NbW<sub>2</sub>MoSe<sub>8</sub> (space group #44) (+1.5% biaxial strain parallel to (010)) was studied in PBE+D3(BJ), where its V/N equals 20.5 Å3/atom.

Sc6InN7 (space group R-3m) (+1.5% uniaxial strain along [11-20]) was studied in PET-OMat-S (machine-learned potential), where its V/N equals 11.8 Å3/atom.

Within MACE-MPA-0 (machine-learned potential), Rb<sub>3</sub>K<sub>3</sub>Ag<sub>2</sub>O<sub>2</sub> (space group #115) is found to have a V/N of 32.9 Å3/atom.

cotunnite (PbCl<sub>2</sub>) was studied in AM05, where its V/N equals 26.5 Å3/atom. In experiments on PbCl2 (Pnma), the volume is 25.91 Å³/atom (diffraction).

Within PET-OMat-S (machine-learned potential), wolframite-type FeWO<sub>4</sub> (uniaxial strain ∥ [001]: -1%) is found to have a V/N of 11.8 Å3/atom. When unstrained FeWO4 (P2/c) is measured, the volume is 11.31 Å³/atom (diffraction).

SnSi2 (space group I-4m2) was studied in PET-OMat-S (machine-learned potential), where its V/N equals 25.1 Å3/atom.

CdI2-type PdTe<sub>2</sub> was studied in vdW-DF-cx, where its V/N equals 24.8 Å3/atom. Experiment gives it a volume of 23.90 Å³/atom (113 K, diffraction).

MnFe<sub>6</sub>Ni (space group #123) was studied in MACE-MPA-0 (machine-learned potential), where its V/N equals 11.7 Å3/atom.

Within GGA-PBEsol, TiSiO<sub>4</sub> (space group #65) is found to have a V/N of 9.1 Å3/atom.

Within GGA-PBEsol, YRu2 (space group P63/mmc) is found to have a V/N of 17.2 Å3/atom.

Within GGA-PBE, Ni<sub>3</sub>Sn<sub>2</sub>Bi<sub>2</sub> (space group #8) is found to have a V/N of 20.4 Å3/atom.

LiInO<sub>2</sub> (space group #187) (P = 4 GPa, initial space group P3m1) was studied in MACE-MPA-0 (machine-learned potential), where its V/N equals 12.4 Å3/atom.

InGa<sub>2</sub>N<sub>3</sub> (space group #119) was studied in PBE+D3(BJ), where its V/N equals 13.0 Å3/atom.

Within GGA-PBE, ZrSb<sub>2</sub> (space group #70) is found to have a V/N of 23.5 Å3/atom. Measurements on ZrSb2 (Pnnm) find a volume of 24.13 Å³/atom (diffraction).

ordered AlSe<sub>0.75</sub>S<sub>0.25</sub> (space group #156) was studied in PET-OMAD-S+D3(BJ) (machine-learned potential), where its V/N equals 22.5 Å3/atom.

Within GFN1-xTB (tight binding), lonsdaleite Ge is found to have a V/N of 24.3 Å3/atom. As measured, Ge (Fd-3m) has a volume of 22.63 Å³/atom (298 K, diffraction).